NiSi3P4 (I-42m): theory against experiment

Lattice constant a: measured: 5.155 Å (tetragonal famatinite type, 300 K, powder XRD); 5.16 Å (diffraction) | calculated: PBE 5.206 Å; r2SCAN 5.164 Å; LDA 5.141 Å; PBEsol 5.163 Å
Lattice thermal conductivity at 300 K: measured: 10 W/(m K) (thermal conductivity, polycrystal, 300 K, PPMS thermal transport option) | calculated: PET-OMat-S+D3(BJ) (machine-learned potential) 36.65 W/(m K); Boltzmann equation in r2SCAN 46.39 W/(m K); PET-MAD-S 1.6+D3(BJ) (machine-learned potential) 27.13 W/(m K); r2SCAN 46 W/(m K); Boltzmann equation in the hybrid HSE06, by the Boltzmann equation in HSE06 47.19 W/(m K); PBEsol 35.95 W/(m K)
Lattice constant c: measured: 10.345 Å (tetragonal famatinite type, 300 K, powder XRD) | calculated: PBE 10.44 Å; LDA 10.3 Å; r2SCAN 10.36 Å; PBEsol 10.35 Å
Volume: measured: 17.22 Å³/atom (diffraction) | calculated: SevenNet-l3i5+D3(BJ) (machine-learned potential) 17.12 Å³/atom; PET-OMat-S+D3(BJ) (machine-learned potential) 17.04 Å³/atom; SevenNet-0 (machine-learned potential) 17.68 Å³/atom; r2SCAN+rVV10 17.22 Å³/atom; LDA 16.92 Å³/atom; PET-OMAD-S (machine-learned potential) 17.27 Å³/atom; MACE-MPA-0 (machine-learned potential) 17.35 Å³/atom; PET-MAD-S 1.6+D3(BJ) (machine-learned potential) 16.98 Å³/atom; r2SCAN 17.32 Å³/atom; PBE 17.7 Å³/atom; PBEsol 17.25 Å³/atom